Volume: calculated and measured

LaAg2In (Fm-3m): calculated: r2SCAN 23.34 Å³/atom; vdW-DF-C09 22.56 Å³/atom; PBEsol 22.44 Å³/atom | lab: 22.90 Å³/atom (diffraction)
KPrTe4 (P4/nbm): calculated: SevenNet-l3i5 (machine-learned potential) 36.67 Å³/atom; PBE 36.56 Å³/atom; r2SCAN 36.05 Å³/atom | lab: 34.89 Å³/atom (diffraction)
UIn3 (Pm-3m): calculated: r2SCAN 24.82 Å³/atom; SevenNet-0 (machine-learned potential) 25.09 Å³/atom; PBEsol 23.67 Å³/atom | lab: 24.35 Å³/atom (diffraction)
NaFe2O3 (P-3m1): calculated: r2SCAN 10.3 Å³/atom; r2SCAN+rVV10 10.19 Å³/atom | lab: 10.42 Å³/atom (diffraction)